DFT results

evGW0 gives Mg(SO3F)2·2H2O (space group P21/c, #14) a computed VBM–CBM gap of 10.84 eV.

a learned potential, on a structure that the potential relaxed and DFT didn't predicts that CoLi4O5 (space group P3, #143) has a volume of the MLFF-optimized structure without DFT optimization of 8.49 Å³/atom, an energy of formation ΔEf from a machine-learned interatomic potential at the geometry optimized with that potential rather than DFT of -1.628 eV per atom and a MLIP energy above competing phases (MLIP-relaxed structure, no DFT relaxation) of 76 meV atom⁻¹.

PBE predicts that Li7N2F (space group R-3m) has a volume per atom of 10.5 Å³/atom.

PBEsol+DMFT at 600 K predicts that Mn3YLa2P3O3 (space group Pmmn, #59) (double counting: following, kelvin: 600) has a proportion of states on the magnetic ions at that gap's poorer edge of 36 %.

r2SCAN gives TlReO4 (thallous perrhenate) (space group I41/amd, #141) a volume per atom of 20.9 Å³/atom. Experiment gives TlReO4 (P21/c) a volume of 18.22 Å³/atom (diffraction).

r²SCAN+U+rVV10 predicts that Fr3FeCl5 (space group Cmcm) has a volume per atom of 32.2 Å³/atom.

r2SCAN gives cinnabar mercury(II) telluride (space group P3121, #152) a magnetization M of 0.00 Bohr magnetons per atom.

r2SCAN predicts that Al2CoLu (space group Cmcm, #63) has a computed VBM–CBM gap of 0.00 eV.

r2SCAN gives Ni4KTe2Se (space group P4/mmm, #123) a formation energy per atom of -0.30 eV per atom.

r²SCAN+rVV10 gives In2TeSe2 (space group I41md) a computed VBM–CBM gap of 1.76 eV.

HSE06 predicts that ThAsI (space group R-3m, #166) has a computed VBM–CBM gap of 1.83 eV.

PBE gives CeAsTe (space group Pnma) a maximum local magnetic moment of 0.79 μ_B, a saturation magnetization of 0.00 T, a magnitude of the spin polarisation P at the Fermi energy of 0.0 % and a min(E_non-FM) − EFM of -2 meV per magnetic atom.